Calculated properties

Compound	Case	Theory	Mean atomic volume [A^3/atom]	experiment
β-WB	uniaxially strained by +1.5% along [001]	PBE	10.6	unstrained WB (I41/amd): volume 10.27 Å³/atom (diffraction)